compound	symmetry	case	theory	calculated E_gap [eV]	lab value
PbPo(001)	Fm3̄m	13.1-Å-thick slab	WC	0.78	-
CaIr₂In₇(100)	I4/mmm	9.1-Å-thick slab	PBEsol	0.00	-
Hf₂TiSnTe₂S₆	Pm	-	rev-vdW-DF2	0.00	-
Y₆Sn₃N₂	I4/mmm	-	HSE06	0.00	-
ordered Sc₀.₂In₀.₈N(100)	I4/m	14.6-Å-thick slab	HSE06	0.78	-
YPtAg(010)	Cmcm	4.8-Å-thick slab	HSE06	0.00	-
Fe2IrAl3	P4/mmm	-	HSE03	0.00	-
Cd₅ZnO₆(010)	C2/m	4.9-Å-thick slab	r2SCAN	0.00	Cd5ZnO6 (alloy, Fm-3m): optical gap = 2.88 eV (film, optical absorption)
CaBi	P6₃/mmc	-	HSE06	0.00	-
ZnTe	P6₄22	-	r2SCAN+rVV10	1.06	ZnTe (F-43m): band gap = 2.39 eV (2 K)
LiCl	-	(110) film, about 12 Å thick	HSE06	5.06	-
Zr4SiGeAs2Te4	I-42m	-	rev-vdW-DF2	0.00	-
In₄N₃As(112̄0)	P3m1	9.2-Å-thick slab	HISS	0.34	-
Pd₄Au₄Ag	-	slab model of the (100) surface, ≈8-Å-thick layer with the outermost Au substituted by Cu, indices in the ordered crystal's lattice basis	SCAN+rVV10	0.00	-
CsVSSe₂(100)	P1̄	10.9-Å-thick slab	HSE06	0.38	-
HfZr₄N	P1̄	-	HSE03	0.00	-
SrCuInSe₃(010)	P2₁/m	4.0-Å-thick slab	HSE06	2.57	-
Y₂Ni₂Ga(010)	Immm	13.2-Å-thick slab	r2SCAN	0.00	-
YRu₂GeSi(100)	I4mm	8.3-Å-thick slab	HSE06	0.00	-
SrTe₃(100)	P4̄2₁m	15.5-Å-thick slab	r2SCAN	1.01	-
La₃PSe₂(010)	C2/m	19.1-Å-thick slab	HSE06	0.00	-
Bi2O2Se	C2/c	-	HISS	2.17	-
Ca₂CdO₃	-	slab model of the (001) surface, around 10 Å thick, {110} surface in the parent cubic setting	HSE06	2.61	-
BiSb₂GaTe₆	Cm	2D sheet, 1-layer slab	PBEsol+D3(BJ)	0.48	-